Simulation summary

LaIr₃Si₂ (#191) ((0001)-plane biaxial strain: -1%) was studied in DFT-PBE, where its volume equals 16.8 Å³/atom. Within PET-OMat-S (machine-learned potential), Ni₃Ga₄ (#12) (+3% [010]/[100] shear strain) is found to have an energy relative to the unstrained cell of 0.961 meV/atom and a shear stress of 0.677 GPa. Within PBE+D3(BJ), vanadyl trifluoride (#30) ((100)-plane biaxial strain: +0.75%) is found to have a lattice constant a of 4.875 Å, a lattice constant b of 4.961 Å, a lattice constant c of 11.58 Å, a density of 2.939 g/cm³, a mean distance to the nearest neighbour of 1.777 Å and a shortest distance from F to its first shell of neighbours of 1.721 Å. Measurements on unstrained VOF3 (phase not stated) find a density of 2.459 g/cm³ (293 K, pycnometry). Within DFT-PBE, MoSiC₂ (#186) (P = 6 GPa) is found to have a lattice constant a of 3.084 Å, a lattice constant c of 11.09 Å, a density of 5.380 g/cm³, a mean distance to the nearest neighbour of 1.919 Å and a mean distance from the Mo site to its 4 nearest neighbours of 2.039 Å. Within PET-OMAD-S (machine-learned potential), NaLiAsPN4 (I-4) (remark: without LO-TO splitting) is found to have a top optical phonon of 932 cm-1. Pd5InAs (P4/mmm) (-3% biaxial strain in the (001) plane) was studied in DFT-PBEsol, where its lattice constant a equals 3.870 Å, its lattice constant c equals 7.202 Å, its density equals 11.11 g/cm³, its mean distance to the nearest neighbour equals 2.544 Å, its shortest distance from Pd to its first shell of neighbours equals 2.467 Å and its longest distance from Pd to its first shell of neighbours equals 2.834 Å. Experimentally, unstrained Pd5InAs (P4/mmm) has a = 3.986, c = 6.981 Å (powder XRD). La2Cl3I3 (Amm2) (-1.5% uniaxial strain along [100]) was studied in PBE+D3(BJ), where its energy relative to the unstrained cell equals 1.079 meV/atom and its uniaxial stress, positive in tension equals -0.757 GPa. Within DFT-PBE, SnSi3Ge4 (Cm) is found to have a shortest distance from Si to its first shell of neighbours of 2.401 Å and a longest distance from Si to its first shell of neighbours of 2.503 Å. Fe₂CoNi (#47) ((100)-plane biaxial strain: +3%) was studied in EAM (force field), where its volume equals 11.9 Å³/atom. Bi₂CoAlO₆ (#146) was studied in MACE-MPA-0 (machine-learned potential), where its lowest optical phonon at the zone centre (negative if imaginary) equals 86.44 cm⁻¹. SnSSe (#156) (10% unlike-species pairs, P3m1 ordering) was studied in PET-OMat-S+D3(BJ) (machine-learned potential), where its energy relative to the P3m1 order with 40% unlike pairs equals -2.442 meV/atom. hcp La (P63/mmc) (+1% biaxial strain in the (0001) plane) was studied in PET-OMat-S (machine-learned potential), where its volume equals 38.1 Å³/atom. In the lab, unstrained La (Fm-3m) shows a volume of 37.13 Å³/atom (diffraction). K2SnTe3 (Cmce) (-1.5% biaxial strain in the (010) plane) was studied in DFT-PBE, where its lattice constant a equals 23.04 Å, its lattice constant b equals 8.863 Å, its lattice constant c equals 8.696 Å, its density equals 4.338 g/cm³, its mean distance to the nearest neighbour equals 3.046 Å and its shortest distance from Sn to its first shell of neighbours equals 2.770 Å. When K2SnTe3 (Cmce) is measured, a = 23.151, b = 8.628, c = 8.654 Å (170 K, diffraction, on the paper's own axes). NiCu₃Al₄ (#47) (under uniaxial strain of +1.2% in the [100] direction) was studied in DFT-PBE, where its calculated band gap equals 0.00 eV. Within DFT (LDA), NbMoN₂ (#194) is found to have a density of states within about 0.2 eV of the Fermi level of 0.311 states/eV per atom. Within DFT-PBEsol, In₃AlSb₂As₂ (#5) ((100)-plane biaxial strain: +0.8%) is found to have a volume of 29.8 Å³/atom. copper cobalt tin selenide (#5) ((001)-plane biaxial strain: +3%) was studied in DFT-PBE, where its lattice constant a equals 8.298 Å, its lattice constant b equals 11.76 Å, its lattice constant c equals 5.702 Å, its density equals 5.368 g/cm³, its mean distance to the nearest neighbour equals 2.454 Å and its shortest distance from Sn to its first shell of neighbours equals 2.650 Å. As measured, unstrained Cu2CoSnSe4 (tetragonal, I-42m) has a density of 5.6699 g/cm³ (X-ray density). Within MACE-MPA-0 (machine-learned potential), GeZn₆O₇ (#12) (remark: without LO-TO splitting) is found to have a top optical phonon of 470 cm-1. spinel In₂ZnO₄ (#227) was studied in DFT-PBE, where its density equals 6.425 g/cm³, its mean distance to the nearest neighbour equals 2.100 Å, its lattice constant a equals 9.054 Å and its mean distance from the In site to its 6 nearest neighbours equals 2.209 Å. Within DFT-PBE, AlBN₂ (#156) (-3.6% (0001) biaxial strain, out-of-plane dimension fixed) is found to have an energy relative to the unstrained cell of 42.41 meV/atom and a mean in-plane stress, positive in tension of -24.28 GPa. NbMn3Ag2C (Fd-3m) was studied in DFT-PBE, where its largest spin moment on one atom equals 3.120 μB. Within DFT-PBEsol, In₂GaAs₃ (#156) ((0001)-plane biaxial strain: +4.5%) is found to have a lattice constant a of 4.394 Å, a lattice constant c of 10.07 Å, a density of 5.167 g/cm³, a mean distance to the nearest neighbour of 2.576 Å, a shortest distance from In to its first shell of neighbours of 2.635 Å and a longest distance from In to its first shell of neighbours of 2.671 Å. Within CHGNet 0.3.0 (machine-learned potential), ordered PtGe₀.₅Si₀.₅ (#11) ((001)-plane biaxial strain: +0.5%) (remark: doubtful: it relaxed to a cell whose proportions differ from the given one's by over 8%) is found to have an energy relative to the unstrained cell of 0.352 meV/atom and a mean in-plane stress, positive in tension of 0.724 GPa. Within DFT (LDA), CuBiSCl2 (Cmcm) (+1% uniaxial strain along [100]) is found to have a volume of 20.4 Å³/atom. As measured, unstrained CuBiSCl2 (Cmcm) has a volume of 21.81 Å³/atom (diffraction).